Calculated properties

In$_3$PSb$_2$ (Imm2)
functional: r2SCAN+D3(BJ)
bulk modulus B$_0$: 52 GPa

CdO (F-43m)
functional: GGA-PBE
bulk modulus B$_0$: 92 GPa
experimental value: CdO (Fm-3m): bulk modulus = 150 GPa (powder, high-pressure X-ray diffraction)

Ga$_3$PAs$_2$ (Imm2), same cell size and shape as In$_3$PAs$_2$
functional: GFN1-xTB (tight binding)
bulk modulus B$_0$: 27 GPa

Sr3Ru2S7 (C2/m)
functional: PET-OMat-S (machine-learned potential)
bulk modulus B$_0$: 62 GPa